First-principles data

PBE0@PBE run on GaBP2 (R3m), +1% biaxial strain in the (0001) plane finished: calculated band-gap energy = 1.83 eV
hybrid DFT (HSE06) run on zinc-blende AlAs (F-43m) finished: calculated band-gap energy = 2.12 eV [observed: band gap 2.23 eV]
HSE06@PBE run on bulk Janus 2H-MoSSe, biaxially strained by +2% in the (0001) plane finished: calculated band-gap energy = 1.18 eV [observed: MoSSe (P3m1): band gap 1.96 eV (film, 1 layer, 13 K, scanning tunnelling spectroscopy)]
AM05 run on AlNbCO (P3m1) finished: calculated band-gap energy = 0.00 eV
GW (G₀W₀@PBEsol) run on CuAu-ordered InGaP2 (P-4m2), +3% biaxial strain in the (001) plane finished: calculated band-gap energy = 1.41 eV [observed: InGaP2 (phase not stated): band gap 1.83 eV (p-type layer in tandem cell)]
DFT (PBEsol) run on In3NP2 (Imm2) finished: calculated band-gap energy = 0.00 eV
HSE06@PBE run on MgZn3Se4 (Cm) finished: calculated band-gap energy = 2.54 eV
HSE06@PBE run on NaCl-type SrO, +1% biaxial (111) strain at constant perpendicular cell length finished: calculated band-gap energy = 5.01 eV [observed: unstrained SrO (NaCl type, Fm-3m): band gap 6.0 eV (approximate)]